formula & space group & system & theory & calculated E$_{g}$ (direct) [eV] & measured \\
\hline
monoclinic Ag$_{2}$BiSbS$_{4}$ & C2/m & - & revTPSS & 0.561 & - \\
cubic Cs2 I6 Li1 Sb1 & Fm-3m, no. 225 & - & HSE06@PBE & 2.761 & - \\
cubic BaCl2 & Fm-3m & -0.75% uniaxial strain along [001] & HSE06@PBE & 6.871 & - \\
orthorhombic LiTaO$_{3}$ & Cmcm & - & HSE06@PBE & 5.602 & LiTaO3 (R3c): smallest direct gap 4.9 eV (298 K) \\
ScTaO4 & I-4m2 & - & DFT-HSE06 & 4.401 & - \\
orthorhombic BaTiO$_{3}$ & Amm2 & - & GW (G0W0 from PBE) & 4.044 & BaTiO3 (tetragonal, P4mm): smallest direct gap 3.13 eV (single crystal, 298 K, from k^2 extrapolation, optical absorption edge) \\
tetragonal KHF$_{2}$ & I4/mcm & -2.4% biaxial strain in the (110) plane & HSE06@PBE & 9.909 & - \\
ilmenite-type MgGeO$_{3}$ & R-3 & - & HSEsol & 5.868 & MgGeO3 (Pbca): optical gap 5.68 eV (polycrystal, 295 K, diffuse reflectance) \\
rhombohedral AgLiSb$_{2}$F$_{12}$ & R-3m & at 7.5 GPa & HSE06@PBE & 3.656 & - \\
GeSi5 & P2/m & - & GFN1-xTB (tight binding) & 0.518 & - \\
rhombohedral AsI$_{3}$ & R-3 & +2% uniaxial strain along [1-100], other dimensions held & PBEsol+D3(BJ) & 2.107 & - \\
PbV2O6 & C2/m & +1.5% biaxial strain in the (001) plane & DFT-HSE06 & 3.359 & unstrained PbV2O6 (Pnma): band gap 2.6 eV \\
Ga6Te2Se3S & Cm & - & PBE+D3(BJ) & 0.643 & - \\
hexagonal C$_{3}$Si$_{3}$N$_{8}$ & P-6 & - & HSE03 & 3.660 & - \\
zinc-blende SiGe & F-43m & - & DFT-PBE & 1.345 & - \\
LiNbO3-type MgSiO$_{3}$ & - & - & HSEsol & 7.013 & MgSiO3 (enstatite, Pbca): band gap 8.8 eV (300 K, normal-incidence specular reflectance) \\